Computed values

Formula; Space group; Theory; Average volume per atom [Å³ per atom]; measured
Al4AsP3; P-43m; r2SCAN meta-GGA; 21.1; -
α′-Ag3In; Pm-3m; PET-OMAD-S (machine-learned potential); 17.8; volume = 17.79 Å³/atom (diffraction)